Computed values

At the PBEsol level, Mg2Zn2S3Se in P3m1 shows a cell volume per atom of 21.7 Å³ per atom.
According to PET-MAD-S 1.6 (machine-learned potential), Cu2In2SSe3 in C2 ((100) plane strained biaxially by +3%) has a cell volume per atom of 24.1 Å³ per atom.
At the PBE+D3 level, Ge2CO2 in I-4m2 shows a cell volume per atom of 12.4 Å³ per atom.
According to PBE+D3(BJ), Sn2S3Te in P3m1 has a cell volume per atom of 24.3 Å³ per atom.
At the PET-OMat-S+D3(BJ) (machine-learned potential) level, TaNbP2 in Imm2 (Imm2 order with 33% unlike pairs) shows a cell volume per atom of 15.5 Å³ per atom.
At the LDA level, Mg2TiGeO6 in R3 (under uniaxial strain of -0.5% in the [0001] direction) shows a cell volume per atom of 9.7 Å³ per atom.
According to PET-OMat-S+D3(BJ) (machine-learned potential), strontiofluorite (strontium difluoride) ((001) plane strained biaxially by -1.5%) has a cell volume per atom of 16.1 Å³ per atom. In experiments on unstrained SrF2 (Fm-3m), the volume is 15.54 Å³/atom (diffraction).
According to PET-OMat-S (machine-learned potential), cubic potassium hexachlorotellurate(IV) has a cell volume per atom of 31.1 Å³ per atom. When it is measured, the volume is 28.96 Å³/atom (diffraction).
According to LAK, HfZrSe4 in I-4m2 has a cell volume per atom of 28.3 Å³ per atom.
At the PET-OMAD-S (machine-learned potential) level, PtRuNi2Si4 in Pm shows a cell volume per atom of 13.1 Å³ per atom.
At the LDA level, PbFe2SnO6 in P4/mmm shows a cell volume per atom of 10.4 Å³ per atom.
At the PBEsol level, BiTe3 in R3m shows a cell volume per atom of 31.3 Å³ per atom.
At the CHGNet 0.3.0 (machine-learned potential) level, AlB2-type lutetium diboride in P6/mmm shows a cell volume per atom of 11.2 Å³ per atom. When it is measured, the volume is 11.26 Å³/atom (diffraction).
According to PBEsol, Zn5S4Te in R3m has a cell volume per atom of 20.8 Å³ per atom.
According to PBEsol, La2ZnSiO6 in P4/mmm has a cell volume per atom of 11.2 Å³ per atom.
At the PET-MAD-S 1.6 (machine-learned potential) level, Ta3Ru5B2 in P4/mbm shows a cell volume per atom of 13.2 Å³ per atom.
At the PET-OMat-S+D3(BJ) (machine-learned potential) level, AlB5N6 in P3m1 (+2% uniaxial strain along [1-100]) shows a cell volume per atom of 6.7 Å³ per atom.
At the r²SCAN level, InAuO in Cmme shows a cell volume per atom of 20.3 Å³ per atom.
At the PET-OMat-S (machine-learned potential) level, K2TeOF4 in Cmcm (under an applied pressure of 4.5 GPa) shows a cell volume per atom of 16.2 Å³ per atom. As measured, K2TeOF4 (Cmcm) at ambient pressure has a volume of 17.95 Å³/atom (diffraction).
At the PBE+U level, Li2H2OS in Pm shows a cell volume per atom of 11.4 Å³ per atom.
According to Stillinger-Weber (force field), CdZnS2 in P3m1 (+3% uniaxial strain along [11-20]) has a cell volume per atom of 22.5 Å³ per atom.
According to PET-OMAD-S (machine-learned potential), CdZnTe2 in P3m1 has a cell volume per atom of 31.1 Å³ per atom.
At the MACE-MPA-0 (machine-learned potential) level, LiAlCr4S8 in F-43m shows a cell volume per atom of 18.1 Å³ per atom.
At the LDA level, InGa3Te4 in P3m1 (-1% biaxial strain in the (0001) plane) shows a cell volume per atom of 30.0 Å³ per atom.
At the CHGNet 0.3.0 (machine-learned potential) level, SrBaTi2O6 in P4/mmm shows a cell volume per atom of 12.7 Å³ per atom.
According to SCAN, α-elemental tin has a cell volume per atom of 35.0 Å³ per atom. In experiments on it, the volume is 34.19 Å³/atom (diffraction).
At the MACE-MPA-0 (machine-learned potential) level, Co2HfSi2 in I4/mmm shows a cell volume per atom of 13.5 Å³ per atom.
At the LDA level, AlBN2 in P-6m2 shows a cell volume per atom of 11.9 Å³ per atom.
According to SevenNet-l3i5 (machine-learned potential), Cs2HfCl3I3 in R3m has a cell volume per atom of 42.7 Å³ per atom.
At the SevenNet-l3i5 (machine-learned potential) level, rock-salt KCl in Fm-3m shows a cell volume per atom of 32.6 Å³ per atom. When it is measured, the volume is 30.94 Å³/atom (diffraction).
At the GFN1-xTB (tight binding) level, GaAl2As3 in Imm2 (at 3 GPa) shows a cell volume per atom of 21.5 Å³ per atom.
At the GFN1-xTB (tight binding) level, SnSi3 in P3m1 ((0001) plane strained biaxially by -0.8%) shows a cell volume per atom of 23.8 Å³ per atom.